Computed values

compound; space group; system; functional; remark; result; measured
Na2InGaH4; Amm2; -; PBEsol; -; minimum optical phonon frequency ω_min at the Γ point (imaginary modes negative) -33.77 cm-1; -
strontium barium copper arsenide SrBaCu2As2; P-3m1, #164; -; HSE12; -; cell volume per atom 23.9 Å³/atom; -
hafnium zirconium selenide HfZr4Se10; P-3m1, #164; -; HSE06; -; computed energy gap 0.98 eV; -
Ga4NP2Sb; P3m1, #156; uniaxially strained by -1% along [1-100]; r2SCAN; -; minimum optical phonon frequency ω_min at the Γ point (imaginary modes negative) 47.18 cm-1; -
Al4SnSiSe2; I-4, #82; -; r2SCAN; -; cell volume per atom 25.1 Å³/atom; -
Cd2Hg2Se3Te; R3m, #160; -; PBEsol; -; cell volume per atom 29.9 Å³/atom; -
HfZrO4; P21/m; -; PET-MAD-S 1.6 (machine-learned potential); -; cell volume per atom 20.9 Å³/atom; -
CuAu-ordered GaAlN2; P-4m2, #115; at 2.5 GPa; PET-MAD-S 1.6 (machine-learned potential); -; cell volume per atom 10.8 Å³/atom; -
indium tin antimonide InSnSb; P3m1, #156; uniaxially strained by -0.75% along [0001]; r2SCAN; without LO-TO splitting; highest Γ-point phonon frequency 125 cm-1; -
intermetallic Mn3MoRu2; P4/mmm, #123; -; PBEsol; "doubtful; without LO-TO splitting"; highest Γ-point phonon frequency 268 cm-1; -
intermetallic HfTa3Nb2Au2; I4mm, #107; -; PET-OMat-S (machine-learned potential); -; "arithmetic mean of the Voigt and Reuss shear moduli 45.52 GPa; Young's modulus E in the Hill approximation 124.8 GPa; largest normal-mode wavenumber at the simulation cell's Brillouin-zone center 213.8 cm-1; excess enthalpy over a mechanical mixture of P4/mmm Ta2NbAu and P4/mmm Hf2NbAu -3.523 meV atom⁻¹; polycrystalline Poisson's ratio ν (Hill average) 0.371; longitudinal sound velocity vl (polycrystalline) 3.902 km s⁻¹"; -
moganite (silica); -; -; r2SCAN; -; cell volume per atom 12.7 Å³/atom; volume 12.67 Å³/atom (298 K, diffraction)
Ba2TeH2; P-3m1; at 8 GPa; BLYP; -; computed energy gap 1.51 eV; -
HfCl3Br; Pmn2_1, #31; -; HSE06+D3(BJ); -; computed energy gap 5.65 eV; -
barium lead tantalum oxide Ba3PbTa2O9; P-3m1, #164; -; LDA; -; computed minimum direct energy gap 2.689 eV; -
yttrium ruthenium gallium carbide YRu2Ga2C; P4/mmm, #123; -; HSE06; without LO-TO splitting; highest Γ-point phonon frequency 494 cm-1; -
Cu2GaBS4; I-4, #82; uniaxially strained by +3% along [100]; HSE06; -; computed energy gap 3.00 eV; -
Sr4H5F3; P-43m, #215; -; PBEsol; -; computed energy gap 3.08 eV; -
cesium rubidium bromide CsRb2Br3; P-3m1, #164; -; N12; without LO-TO splitting; highest Γ-point phonon frequency 110 cm-1; -
Ag2CdSiS2Se2; Fmm2; -; PBEsol; -; average electron effective mass 0.11 m₀; -
MnCr3Al2B4; Cm; -; PET-OMat-S (machine-learned potential); -; bulk modulus 218 GPa; -
Lu2InSn3O6; C2/m; -1% biaxial strain in the (010) plane; PBEsol; -; cell volume per atom 16.0 Å³/atom; -
YLu3O8; Cm; -; PBEsol; -; E_form -3.02 eV atom⁻¹; -
indium aluminum phosphide In4Al3P7; R3m, #160; -; r2SCAN; -; E_form -0.51 eV atom⁻¹; -
intermetallic Rh4Au; I4/m, #87; -; LDA; -; electronic DOS in a window of about ±0.4 eV centered on the Fermi energy 1.512 states/eV per atom; -
InAlSe2Te; Cm, #8; -; HSE06+D3(BJ); -; computed energy gap 0.00 eV; -
calcium lanthanum tantalum oxide Ca2LaTaO6; R-3, #148; fixed Sr2LaTaO6 cell; r2SCAN; -; "mean nearest-neighbour (NN) spacing 2.141 Å; ⟨d⟩ from the Ca site to its 6 NNs 2.456 Å"; -
Mn8B3C; P422, #89; -; MACE-MPA-0 (machine-learned potential); without LO-TO splitting; highest Γ-point phonon frequency 458 cm-1; -
strontium bismuth oxide SrBi2O4; C2/m, #12; -; r²SCAN+D3(BJ); -; computed minimum direct energy gap 3.209 eV; -
BeO; F-43m; +1% biaxial strain in the (110) plane; MS-B86bl; -; "strain energy 2.015 meV atom⁻¹; direction-averaged in-plane stress σip (positive for tension) 4.936 GPa"; -
D022 VNi3; I4/mmm, #139; -; HSE06; -; cell volume per atom 10.8 Å³/atom; volume 11.31 Å³/atom (diffraction)
intermetallic CrFe2Pd2; Fmmm, #69; -; r2SCAN; doubtful; "electronic DOS in a window of about ±0.4 eV centered on the Fermi energy 0.708 states/eV per atom; DOS spin polarization near EF -41.19 %; largest normal-mode wavenumber at the simulation cell's Brillouin-zone center 307.5 cm-1; largest local magnetic moment (spin contribution) 3.234 μB"; -